Calculated properties

When Rb₂MgSnTe₄ (space group I-42m) is calculated with DFT (PBEsol), the volume per atom is 34.9 Å³ per atom.
We ran PET-OMAD-S (machine-learned potential) on LaCdInGaAl₄ (space group P4mm) and found that its volume per atom is 21.6 Å³ per atom.
We ran r2SCAN meta-GGA on TaTiCo₃Ru₃ (space group Pm) and found that its volume per atom is 12.9 Å³ per atom.
When ZrO2 (space group C2/m) is calculated with PET-MAD-S 1.6 (machine-learned potential), the volume per atom is 14.9 Å³ per atom. As measured, ZrO2 (P21/c) has a volume of 11.70 Å³/atom (diffraction).
When RbFeS2 (space group C2/c) is calculated with DFT (PBEsol), the volume per atom is 24.0 Å³ per atom.
We ran MACE-MPA-0 (machine-learned potential) on Sr3EuMg4Bi8 (space group Amm2) and found that its volume per atom is 32.3 Å³ per atom.
When Hf₂S₃ (space group C2/m) is calculated with DFT (PBEsol), the volume per atom is 19.1 Å³ per atom.
We ran DFT (PBEsol) on Y₃Ir₂NiAl₃ (space group P-62m) and found that its volume per atom is 18.2 Å³ per atom.